Calculated properties

* VTiCN (R3m), +1.2% uniaxial strain along [0001]: PET-OMAD-S (machine-learned potential) cell volume per atom 9.1 Å³ per atom
* MgNaSb (P4/nmm): revTPSS ΔHf -0.55 eV per atom
* PtS₂Se₂Zr (P3m1): optB88-vdW (remark: doubtful: it includes the strain energy of another functional's geometry) ΔHf -1.04 eV per atom
* Co5Pt3Pd2 (P2/m), no spin: PBEsol lattice parameter a 6.372 angstrom, cell length b 2.639 angstrom, length of lattice vector c 7.624 angstrom, calculated density 14.59 g/cc, mean distance to the closest neighbouring atom 2.573 angstrom
* MnCo2 (P-3m1), at 7.5 GPa: PW91 DOS within ~0.2 eV of EF 1.431 states/eV per atom, average electron speed at the Fermi level 3.058 10⁵ m/s
* AgLiMg₂ (Fm3̄m): PBEsol DOS within ~0.2 eV of EF 0.332 states/eV per atom, average electron speed at the Fermi level 10.55 10⁵ m/s
* NiAg2Cu4 (I4mm), -1.5% biaxial strain in the (001) plane: PET-OMat-S (machine-learned potential) energy relative to the unstrained structure 0.426 meV/atom, half-trace of the in-plane stress tensor (compression negative) -0.356 GPa
* AlAs₂Ga (Cm), P3m1-ordered: r2SCAN+D3(BJ) (remark: doubtful: it includes the strain energy of another functional's geometry) ΔE vs. Pmn21 order -0.176 meV/atom
* ScSbSeTe2, sheet, +2.4% biaxial strain in its plane: PBE (remark: doubtful) conduction band minimum below the vacuum level 5.18 eV
* LaNbO₆Sr₂ (P4/mmm): HSE06 computed bandgap 0.00 eV
* ZrO2 (P42/nmc): PBE ΔHf -3.42 eV per atom; vs observed: ZrO2 (monoclinic, P21/c): formation enthalpy -262.3 kcal/mol, or -3.791 eV/atom (298 K)
* N₄OSSi₂Ti₂ (Cm): PBE smallest first-neighbour distance of titanium 1.869 angstrom, first-shell Ti bond distance (max.) 2.261 angstrom
* Cr4OS3Br4 (Pmm2): HSE06 largest local spin magnetic moment μ_spin 3.126 Bohr magnetons
* AlGaO₄Zn (R3m), with the lattice vectors of ScZnAlO₄: PBEsol mean distance to the closest neighbouring atom 1.991 angstrom, average distance from the Ga site to its 3 nearest neighbors 1.877 angstrom
* beta-trilithium phosphate, ε_biax = +0.75% in the (100) plane: HSE06@PBE computed Eg^dir 7.710 eV; vs observed: unstrained Li3PO4 (Pnma): optical gap 8.37 eV (single crystal, 78 K, optical absorption edge at K = 100 cm-1)
* Mn₆ScSn₆ (P6/mmm), FM spin arrangement: r2SCAN (remark: doubtful: it includes the strain energy of another functional's geometry) ΔHf -0.12 eV per atom
* AlB5As6 (Amm2), at 0.5 GPa: PBE+D3(BJ) computed bandgap 0.00 eV
* Ag₃CoCu₂ (P4mm): PET-OMat-S (machine-learned potential) (remark: without LO-TO splitting) maximum zone-center phonon frequency (no LO-TO splitting) 227 cm⁻¹
* lead zirconate titanate 50/50 (Pb₂ZrTiO₆) (I4mm), +0.5% [001] uniaxial strain: PBE average transverse strain -0.113 %
* Mo₃N₄W (P3m1), ordered P3m1 structure with 12% unlike-atom pairs: LDA ΔHf -0.76 eV per atom
* YCo4Al8 (I4/mmm): PET-OMat-S (machine-learned potential) min. optical phonon freq. at Γ (imag. as negative) 121.4 cm⁻¹
* O3-sodium chromium oxide (R3̄m), -2% [11̄00] uniaxial strain: PBEsol (remark: not the ground state) min. optical phonon freq. at Γ (imag. as negative) 186.0 cm⁻¹
* zirconium orthogermanate (ZrGeO₄) (P4̄m2), at p = 12 GPa: MACE-MPA-0 (machine-learned potential) cell volume per atom 10.4 Å³ per atom; vs observed: ZrGeO4 (I41/a) at ambient pressure: volume 10.41 Å³/atom (diffraction)
* Ga4AlP2Sb3 (R3m): PET-OMat-S (machine-learned potential) min. optical phonon freq. at Γ (imag. as negative) 34.75 cm⁻¹